Compound & Symmetry & Case & Method & Calculated maximum gap around the Fermi energy [eV] & Calculated energy of the lowest unoccupied state relative to the highest occupied state [eV] & experiment \\
\hline
ordered AlP$_{0.25}$As$_{0.75}$ & Amm2 & Sn$_{\mathrm{Al}}$ center (next to 2 As and 2 P), 1 out of 32 & r²SCAN & 1.656 & 0.000 & - \\
ordered In$_{0.25}$Al$_{0.75}$As$_{0.25}$P$_{0.25}$Sb$_{0.5}$ & Pmm2 & neutral In$_{\mathrm{P}}$ center, 32 atoms per supercell & r²SCAN & 0.366 & 0.000 & - \\
In$_{3}$PAs$_{2}$ & P3m1 & - & HSE & 0.723 & 0.723 & In3PAs2 (alloy, F-43m): band gap 0.7 eV (0 K, transmission edge and photoluminescence) \\
NaInSe$_{2}$ & R$\bar{3}$m & S$_{\mathrm{Se}}$ center, 1 out of 14 & GGA-PBEsol & 1.105 & 1.105 & - \\